compound  symmetry  method  volume [Å³/atom]  experiment
inverse Heusler Fe2NiGa  -  HSE06 hybrid DFT  12.1  Fe2NiGa (Fm-3m): volume 12.07 Å³/atom (diffraction)
Cd5Se3Te2  Imm2  HSE06 hybrid DFT  31.4  -